First-principles data

Compound  Space group  Case  Functional  Remark  Result  experiment
MgZnTeSe  I2_12_12_1, No. 24  -  r2SCAN+rVV10  -  shear modulus 20 GPa; Young's modulus 52 GPa  -
LiInSi2O6 clinopyroxene  -  -  r2SCAN  -  shear modulus 62 GPa; Young's modulus 157 GPa  -
α-BaZn2As2  -  -  a search for surface states (r2SCAN+rVV10)  may differ on a face or cut of like energy  theoretical extent of unoccupied surface states into the band gap 0.04 eV; theoretical extent of occupied surface states into the band gap 0.00 eV; theoretical total extent of surface states into the band gap 0.04 eV  -
SmCd2Pb  P4/mmm  -  r2SCAN+rVV10  -  ΔEf -0.45 eV atom⁻¹  -
BaTm2Se4  Pnma, No. 62  -  r2SCAN  -  K0 58 GPa  -
langasite-type Ba3Ga3NbSi2O14  -  interstitial Cu  r2SCAN, against HSE06's band edges  -  donor ionization energy ΔED from the conduction band edge 0.80 eV; energy separation between the deepest defect level and the nearest band edge 2.27 eV; defect acceptor level above the valence band edge 4.40 eV  -
Ta  Im-3m  (100) surface  r2SCAN+D4  -  vacuum work function 3.78 eV  work function 4.15 eV (bcc, (100) face, mean of published values)
Nb3Co2Si  Fd-3m  (110) surface  BEEF-vdW, on RPBE's structures  -  H adsorption energy (BEEF-vdW) -0.74 eV  -
Sr2Ta2O7  Fd-3m, No. 227  -  r2SCAN  -  density ρ 7.16 g/cm^3; ΔE vs. competing phases 56 meV/atom; E_coh per atom 6.85 eV atom⁻¹  -
inverse spinel NiFe2O4  Imma, No. 74  -  r2SCAN+U+rVV10  -  density ρ 5.38 g/cm^3; ΔE vs. competing phases -21 meV/atom  NiFe2O4 (spinel, Fd-3m): density 5.38 g/cm³ (X-ray density)
TiNb2C3  C2/m  dilute O solute  r2SCAN  -  solution energy of O on the C site -3.53 eV; heat of solution of oxygen on the carbon sublattice at the solubility limit 0.46 eV; relaxation volume of O on the C site 0.7 Å^3  -
Cs2AgTaS4  Fddd  -  r2SCAN+rVV10  -  shear modulus 8 GPa; Young's modulus 20 GPa  -
Fe3PtSb8  P2/m, No. 10  -  r2SCAN  -  K0 76 GPa  -
NaGeBO4  I-4, No. 82  -  HSE06  -  ΔEf -2.10 eV atom⁻¹  -
Cs2Pb2Se3  C2/c  -  r2SCAN+rVV10  -  K0 21 GPa  -
fcc Y  -  (110) slab  r2SCAN  -  vacuum work function 3.17 eV  Y (P63/mmc): work function 3.1 eV (photoelectric measurement)
MoZn3  I4/mmm  -  r2SCAN  -  density ρ 8.46 g/cm^3; ΔE vs. competing phases 271 meV/atom; E_coh per atom 2.32 eV atom⁻¹; DOS(EF) 0.47 per eV per atom  -
Ti4CN3  Pm-3m, No. 221  isolated Ru solute atom  r2SCAN  -  dilute heat of solution of Ru 2.43 eV; enthalpy of dissolution per Ru atom at saturation 2.43 eV; V(cell with one Ru solute) − V(pristine cell) 0.3 Å^3  -
HfTa2N  P4/nmm, No. 129  -  r2SCAN  -  ΔEf -0.93 eV atom⁻¹  -
K3SbTe3  P213  -  r2SCAN+rVV10  -  ΔEf -0.93 eV atom⁻¹  -
delta-TaN  Fm-3m  dilute H solute  r2SCAN  -  relaxation volume of H on the N site 6.2 Å^3  -
AgMgInSe3  Cm, No. 8  (010) slab  r2SCAN  on (010), next to In and Se  Ea(H2* dissociation, r2SCAN) 0.91 eV; H2 dissociation barrier starting from the gas-phase molecule at the r2SCAN level 0.791 eV; r2SCAN dissociative adsorption energy of H2 (adjacent fragments) 0.28 eV; transition-state energy ETS for dissociative adsorption of H2 (r²SCAN) 0.79 eV  -
monoclinic Gd2O3  C2/m, No. 12  -  r2SCAN  -  V/N 14.5 A^3/atom  Gd2O3 (Ia-3): volume 15.80 Å³/atom (293 K, diffraction)
ScTa2Al4  I4/mmm  -  r2SCAN  -  shear modulus 91 GPa; Young's modulus 222 GPa  -
Cd7ZnTe8  F-43m  Ge on Te's site  r2SCAN+rVV10, against HSE06's band edges  -  donor ionization energy ΔED from the conduction band edge 1.47 eV  -
C3S2  Cmce  -  r2SCAN+rVV10  -  theoretical bandgap 1.93 eV  -
TaTe5  Cmcm, No. 63  -  r2SCAN+D4  -  V/N 32.2 A^3/atom  -
Sc3ZrN3  I-43m, No. 217  interstitial H  r2SCAN  -  single-atom hydrogen binding energy in the host 0.90 eV; lattice volume expansion due to a single hydrogen interstitial 0.9 Å^3; change in total magnetization of the cell upon insertion of one H atom 0.00 μ_B  -
weberite-type Sm3TaO7  C222_1, No. 20  -  r2SCAN  -  shear modulus 82 GPa; Young's modulus 207 GPa  -
Sr2PbO4  Pbam, No. 55  -  r2SCAN  -  theoretical minimum direct band gap 2.06 eV  band gap 1.75 eV (orthorhombic Pbam, powder, 300 K, UV-Vis diffuse reflectance)
CuZn2InSe4  I-42m, No. 121  -  HSE06 with spin-orbit coupling where it matters, averaged at 300 K, over all directions  -  ⟨mh*⟩ (HSE06) 0.71 m0  -
MnTi16Sn3O40  P1, No. 1  -  HSE06  -  theoretical bandgap 2.57 eV  -